compound, space group, method, magnetic moment [μB per atom], experiment
Ga2ZnRuNi2, P4/mmm, r2SCAN, 0.00, -
Al3SiCN3, P3m1, r2SCAN, 0.00, -
PbK4F6, R-3c, r2SCAN, 0.00, -
PtAc2Ge, Amm2, r2SCAN, 0.00, -
magnesium perchlorate (Mg(ClO4)2), P21/c, r2SCAN, 0.00, -
Pa9Th, P4/nmm, r2SCAN, 0.00, -
CuReO4, P2/c, r2SCAN+rVV10, 0.00, -
RuGdSi, P4/nmm, r2SCAN, 2.57, saturation moment per atom 2.133 μB (magnetization)
AcS, Cmcm, r2SCAN, 0.00, -
Li4NaH5, I4/m, r2SCAN, 0.00, -
IrTaTe2, P3m1, r2SCAN+rVV10, 0.00, -
LiKSiF6, F-43m, r2SCAN, 0.00, -
Th2N3H, P3m1, r2SCAN+rVV10, 0.00, -
Ga2Ni3Ba5O14, P-3m1, r2SCAN+U, 0.00, -
GdSAt, Pmmn, r2SCAN+rVV10, 0.00, -
SrAgAs, P63/mmc, PBE, 0.00, -